First-principles data

orthorhombic NaGaSeTe (space group I212121) by SevenNet-0 (machine-learned potential) (remark: without LO-TO splitting) => top optical phonon 221 cm⁻¹
hexagonal InGaAlP3 (space group P63mc) by DFT (PBEsol) => elastic constant C13 39.72 GPa, elastic constant C33 164.2 GPa, elastic constant C44 32.90 GPa, Poisson's ratio (Hill average) 0.277, Vickers hardness (empirical estimate) 6.149 GPa, longitudinal speed of sound in a polycrystal 5.862 km/s
Ag2CdPbTe4 (space group I-42m) by DFT (PBEsol) => lowest optical phonon at the zone centre (negative if imaginary) 28.41 cm⁻¹
rhombohedral Ga3AlN4 (space group R3m), [11-20] axis strained by +1.6%, remaining dimensions unchanged by DFT (PBEsol) => lowest optical phonon at the zone centre (negative if imaginary) 103.3 cm⁻¹
hexagonal Hf2SiO (space group P63/mmc) by SG4 => lowest optical phonon at the zone centre (negative if imaginary) 61.56 cm⁻¹
orthorhombic Al3P2As (space group Pmn21) by LMBJ => computed smallest direct gap 2.001 eV
NbIr (space group P4/mmm), -1.6% biaxial strain in the (110) plane by hybrid DFT (HSE06) => lowest optical phonon at the zone centre (negative if imaginary) 152.1 cm⁻¹
tetragonal BaAg2GaS4 (space group I-42m) by WC => computed band gap 0.00 eV
tetragonal CuAl2AsS2 (space group I-4m2) by DD-r²SCANH => computed band gap 2.34 eV
tetragonal Na2HgGeSe4 (space group I-42m) by PET-OMAD-S (machine-learned potential) => energy of formation -0.60 eV per atom
CuAu-ordered CuInS2 by BEEF-vdW => volume 22.3 Å³ per atom [measured: CuInS2 (I-42d): volume = 21.04 Å³/atom (diffraction)]
Nb9Fe2Ru (space group C2/m), +1% biaxial strain in the (001) plane by r²SCAN+SOC => density of states within about 0.4 eV of the Fermi level 0.693 states/eV per atom, energy relative to the unstrained cell 2.958 meV/atom, mean in-plane stress, positive in tension 2.873 GPa
cubic ScAu5 (space group F-43m) by SevenNet-0 (machine-learned potential) (remark: without LO-TO splitting) => top optical phonon 236 cm⁻¹
tetragonal TaAgCu2 (space group P4/mmm) by PET-OMat-S (machine-learned potential) => lowest optical phonon at the zone centre (negative if imaginary) 85.51 cm⁻¹
tetragonal Ni7Al (space group I4/mmm), -1.5% isotropic strain within the (100) plane by hybrid DFT (HSE06) (remark: doubtful) => energy relative to the unstrained cell 2.877 meV/atom, mean in-plane stress, positive in tension -3.924 GPa
cubic RhAl3 (space group Pm-3m) by DFT (PBEsol) => volume 14.2 Å³ per atom